Computed values

compound; symmetry; system; method; remark; result; experiment
TiCoAl2; P4/mmm; -; PBEsol; -; "electronic density of states near the Fermi level (within about 0.2 eV) 0.881 states/eV per atom; ⟨vF⟩ 3.021 10⁵ m/s"; -
tetragonal ZrHfO4; P-4m2, No. 115; +1.6% biaxial strain in the (001) plane, other dimensions held; PBEsol; -; "E_strain 9.937 meV/atom; mean in-plane stress (negative in compression) 9.278 GPa"; -
zinc-blende BN; -; -; r²SCAN+D3(BJ); -; hole effective mass (harmonic mean over directions) 0.503 m_e; -
tetragonal Pb3S2Se; I4/mmm, No. 139; +2.4% biaxial strain in the (001) plane, other dimensions held; HSE06@PBE; -; computed minimum direct energy gap 0.922 eV; -
tetragonal CoMnLi2P2; P-4m2, No. 115; -; PET-OMat-S (machine-learned potential); -; "arithmetic mean of the Voigt and Reuss shear moduli 46.00 GPa; E_Hill 113.8 GPa; C11 148.1 GPa; C12 28.31 GPa; C13 48.08 GPa; C33 105.5 GPa"; -
rhombohedral Sn3MoS8; R-3m, No. 166; -3.6% biaxial strain in the (11-20) plane; r²SCAN+rVV10; -; largest atomic spin magnetic moment 1.571 Bohr magnetons; -
ZrSiO4; F-43m; -; rigid-ion Morse (force field); -; "arithmetic mean of the Voigt and Reuss shear moduli 18.09 GPa; E_Hill 51.37 GPa; C11 118.1 GPa; C12 100.3 GPa; C44 28.97 GPa; Poisson's ratio νH in the Hill approximation 0.419"; ZrSiO4 (zircon, I41/amd): shear modulus 109 GPa (single crystal, 298 K, isotropic average, nonmetamict), Young's modulus 195 GPa (ceramic, 298 K, monolithic, average of four samples, flexure load-deflection), Poisson's ratio 0.25 (298 K)
hexagonal Ni10HfCa; P6/mmm, No. 191; -; PBEsol; -; V/N 12.6 Å^3/atom; -
tetragonal W2InNaO8; I-4, No. 82; -; PBE; -; conduction-band effective mass 0.81 m_e; -
diamond-cubic Ge; Fd-3m; -; r²SCAN; doubtful: it includes the strain energy of another functional's geometry; energy relative to the lonsdaleite phase -17.34 meV/atom; -
GaSb; I-4m2; at 1 GPa; MACE-MPA-0 (machine-learned potential); -; V/N 23.5 Å^3/atom; -
perovskite TaKO3; -; +1.6% biaxial strain in the (001) plane, other dimensions held; GW (G0W0@LDA); -; computed band gap 3.43 eV; unstrained TaKO3 (Pm-3m): band gap 3.6 eV (powder, diffuse reflectance absorption spectroscopy)
tetragonal Mn2Ga2Ca4O11; P4/mmm, No. 123; -; PBE; not the ground state; "electronic density of states near the Fermi level (within about 0.4 eV) 0.067 states/eV per atom; spin polarization near the Fermi level 85.66 %; largest atomic spin magnetic moment 2.267 Bohr magnetons"; -
orthorhombic CuSrPbO3; Imm2, No. 44; -; PBE; doubtful: it includes the strain energy of another functional's geometry; formation enthalpy -1.40 eV per atom; -
hexagonal MoSeTe; P6_3mc, No. 186; -0.8% biaxial strain in the (0001) plane; LDA; -; V/N 21.3 Å^3/atom; -
epsilon-FeSi-type NiSi; -; -; PET-OMat-S (machine-learned potential); -; V/N 11.4 Å^3/atom; NiSi (Pnma): volume 12.15 Å³/atom (diffraction)
monoclinic Si3Ge3N8; Pm, No. 6; -0.75% biaxial strain in the (001) plane; PBEsol; -; V/N 11.3 Å^3/atom; -
CrPdOSe; Pm; -0.8% uniaxial strain along [001]; WC; -; magnetic moment per atom 0.00 μB/atom; -
orthorhombic HfGeO4; Cmmm, No. 65; +3.6% shear strain between [001] and [100]; BLYP; -; computed minimum direct energy gap 1.345 eV; -
L21 SnCoCu2; -; -; optB86b-vdW; doubtful: it includes the strain energy of another functional's geometry; formation enthalpy 0.18 eV per atom; -
rhombohedral ZnPbSeTe; R3m, No. 160; -; LDA; -; "arithmetic mean of the Voigt and Reuss shear moduli 11.03 GPa; E_Hill 29.71 GPa; C11 57.81 GPa; C12 25.96 GPa; C13 22.96 GPa"; -
hexagonal Zn8Co2ZrBa; P-6m2, No. 187; spins ferromagnetic; PBE; -; computed band gap 0.00 eV; -
tetragonal TiHfSr2O6; P4/mmm, No. 123; -; TPSS; doubtful: it includes the strain energy of another functional's geometry; formation enthalpy -3.30 eV per atom; -
rhombohedral TiCaO3; R3m, No. 160; -; SevenNet-l3i5 (machine-learned potential); -; V/N 12.0 Å^3/atom; TiCaO3 (Pnma): volume 11.17 Å³/atom (298 K, diffraction)